Computed values

- MoWS₂Te₂ (space group Cm): r²SCAN+D3(BJ) shortest distance from W to its first shell of neighbours 2.386 Å, longest distance from W to its first shell of neighbours 2.386 Å
- Zn₃CdTe₄ (space group P3m1): DFT (PBE) hole mass (harmonic mean over directions) 0.214 m_e
- InTe (space group P6₃/mmc): revPBE+D3(BJ) bulk modulus 27 GPa [lab value: InTe (I4/mcm): bulk modulus = 28.7 GPa (high-pressure diffraction)]
- Ti (space group Im-3m): DFT (LDA) density of states within about 0.2 eV of the Fermi level 2.124 states/eV per atom, mean Fermi velocity 3.149 10⁵ m/s
- 6H-SiC (space group P63mc): PBE0@PBE calculated band gap 3.6 eV [lab value: band gap = 3.0 eV (6H, 298 K)]
- LaCl₃ (space group P6₃/m), keeping the LaBr₃ lattice: DFT (PBE) mean distance to the nearest neighbour 3.002 Å, mean distance from the Cl site to its 11 nearest neighbours 3.464 Å
- NbVO₄ (space group Cmmm), (001) in-plane biaxial strain of +1%: DFT (PBE) density of states within about 0.2 eV of the Fermi level 0.500 states/eV per atom, spin polarisation near the Fermi level 81.27 %, largest spin moment on one atom 1.266 μB, energy relative to the unstrained cell 2.117 meV/atom, mean in-plane stress, positive in tension 3.358 GPa
- Sn₈Ni₃Co (space group P4/mmm): DFT (r2SCAN) density of states within about 0.4 eV of the Fermi level 0.351 states/eV per atom